[DFT-PBEsol] Sn2HfNbO6 in P4/mmm: formation energy = -2.26 eV per atom
[DFT-PBE] MgCd2ZnO4 (magnesium cadmium zinc oxide) in P3m1: calculated band gap = 0.39 eV
[DFT-PBE] Sr2PbSnO6 (strontium lead tin oxide) in I4/m (remark: without LO-TO splitting): highest zone-center phonon = 646 cm⁻¹
[DFT-PBE] CuGaS2 (copper gallium sulfide) in P3m1, -1% biaxial strain in the (0001) plane: density of states within about 0.2 eV of the Fermi level = 0.100 states/eV per atom
[r2SCAN+rVV10] BVSi2 in R3m: calculated band gap = 0.00 eV
[DFT-PBEsol] Ti3Fe5 intermetallic in Im-3m, -3% biaxial strain in the (001) plane, other dimensions held: magnetic moment = 0.52 μB per atom
[AM05] SrMgS2 (strontium magnesium sulfide) in P4/mmm, on the lattice of SrMgSe2: hole mass (harmonic mean over directions) = 0.449 m_e
[DFT-PBEsol] cubic CaTiO3 in Pm-3m: lattice constant a = 3.844 Å, density = 3.973 g/cm³, mean distance to the nearest neighbour = 2.081 Å; vs experiment: a = 3.81 Å (E2_1 (perovskite type)); CaTiO3 (perovskite, orthorhombic, Pnma): density 4.01 g/cm³
[DFT-r2SCAN] TiMoN2 in P63/mmc, -3% biaxial strain in the (0001) plane: lowest optical phonon at the zone centre (negative if imaginary) = 138.1 cm⁻¹
[r2SCAN+rVV10] rock-salt TiN in Fm-3m: elastic constant C44 = 182.2 GPa, Poisson's ratio (Hill average) = 0.221, longitudinal speed of sound in a polycrystal = 10.31 km/s, transverse speed of sound in a polycrystal = 6.173 km/s, elastic Debye temperature = 962.6 K; vs experiment: C44 170 GPa (cubic), Poisson's ratio 0.23 (298 K), longitudinal speed of sound 9.4 km/s (Brillouin scattering), transverse speed of sound 5.72 km/s (Brillouin scattering), Debye temperature 636 K (rock-salt (B1))
[DFT (LDA)] PtCo3GeS2 in R-3m, on the lattice of PtCo3SnS2: density of states within about 0.2 eV of the Fermi level = 1.108 states/eV per atom, spin polarisation near the Fermi level = -23.20 %, largest spin moment on one atom = 0.789 μB
[DFT-PBEsol] KInS2 (potassium indium sulfide) in R-3m, +0.75% biaxial strain in the (0001) plane: volume = 23.8 Å³ per atom; vs experiment: unstrained KInS2 (C2/c): volume 27.91 Å³/atom (diffraction)
[vdW-DF-cx] InGaPSb in Pmm2: volume = 27.7 Å³ per atom
[GLLB-SC] AlB3N4 in Pmm2 (remark: doubtful): hole mass (harmonic mean over directions) = 1.154 m_e
[CHGNet 0.3.0 (machine-learned potential)] Li2TiMoO6 (lithium titanium molybdenum oxide) in Pmm2 (remark: doubtful: it relaxed to a cell whose proportions differ from the given one's by over 8%): shear modulus (Hill average) = 42.23 GPa, Young's modulus (Hill average) = 107.8 GPa, Poisson's ratio (Hill average) = 0.276, longitudinal speed of sound in a polycrystal = 6.314 km/s, transverse speed of sound in a polycrystal = 3.510 km/s, elastic Debye temperature = 504.3 K
[DFT-r2SCAN] GdPt4In intermetallic in F-43m: density of states within about 0.2 eV of the Fermi level = 0.513 states/eV per atom, spin polarisation near the Fermi level = 7.08 %, largest spin moment on one atom = 7.036 μB